First-principles data

BaBiO2Cl (Cmcm, orthorhombic), -1% (001) biaxial strain by HSEsol -> theoretical band gap 4.40 eV [experiment: unstrained BaBiO2Cl (Cmcm): band gap 3.71 eV (powder, UV-vis diffuse reflectance)]
β-tin nitride by HSE06@PBE -> theoretical band gap 1.30 eV [experiment: Sn3N4 (Fd-3m): band gap 1.6 eV (powder, soft X-ray absorption and emission spectroscopy)]
TaHfCN (P3m1, trigonal) by SCAN -> theoretical band gap 0.00 eV
molybdenum trioxide (MoO3), sheet, -1% in-plane biaxial strain by HSE06@PBE -> theoretical band gap 3.33 eV
tin dioxide (SnO2) (P4_2/nmc, tetragonal) by DFT-PBE -> theoretical band gap 0.72 eV [experiment: SnO2 (rutile, P42/mnm): band gap 3.5 eV]
Na2BaMgP2O8 (P-3, trigonal), -0.75% (0001) biaxial strain by PBE+D3 -> theoretical band gap 5.10 eV
orthorhombic CrVO4 (Cmcm), -1% uniaxial strain along [001] by DFT-HSE06 -> theoretical band gap 3.10 eV [experiment: unstrained CrVO4 (orthorhombic CrVO4-type (phase III), Cmcm): band gap 2.62 eV (powder, 300 K, optical absorption)]
ordered Mg0.5Zn0.5GeO2 (Cm, monoclinic) by mBJ -> theoretical band gap 1.82 eV
ordered Ga0.5Al0.5N (P3m1, trigonal), P3m1-type order, 33% pairs of dissimilar atoms by HSE06@PBE -> theoretical band gap 4.11 eV
2H-CuInO2 (P63/mmc) by DFT-HSE06 -> theoretical band gap 1.67 eV
CdSeMoO6, sheet, +3% in-plane biaxial strain by HSE06@PBE -> theoretical band gap 4.86 eV
Cs2NaInI6 (P4/mmm), at 0.5 GPa by DFT-PBEsol -> theoretical band gap 0.00 eV